First-principles data

Task: estimate the r2SCAN result for La3YNi2 in C2/m.
Answer: V/N 28 Å3/atom

Q: What does r2SCAN give for NiRhPdGa in F-43m?
A: The V/N is 13 Å3/atom.

Task: estimate the r2SCAN result for Ag12Ga6Sn in R-3.
Answer: V/N 17 Å3/atom

Q: What does r2SCAN give for SrIr2Sn2 in P4/nmm?
A: The V/N is 22 Å3/atom.

Q: What does r2SCAN give for Y2CrTcSi2C in Cm?
A: The V/N is 17 Å3/atom.

Q: What does r2SCAN+U+rVV10 give for VBrCl2 in P-1?
A: The V/N is 25 Å3/atom.

Q: What does r2SCAN give for Pb2PtNpO6 in C2/m?
A: The V/N is 15 Å3/atom.

Task: estimate the r2SCAN result for Ta2VRu5 in Pbam.
Answer: V/N 15 Å3/atom

Q: What does r2SCAN+rVV10 give for Pb6O4(BO3)(NO3) in Pmmn?
A: The V/N is 17 Å3/atom.
In the lab, it shows a volume of 17.03 Å³/atom (293 K, diffraction).

Q: What does r2SCAN give for La2Zn4In3Al in P-4m2?
A: The V/N is 22 Å3/atom.

Q: What does r2SCAN+rVV10 give for C18H20N4 in P-1?
A: The V/N is 9 Å3/atom.
When it is measured, the volume is 9.42 Å³/atom (223 K, diffraction).

Q: What does r2SCAN give for BaAu9Zn3 in C2/m?
A: The V/N is 19 Å3/atom.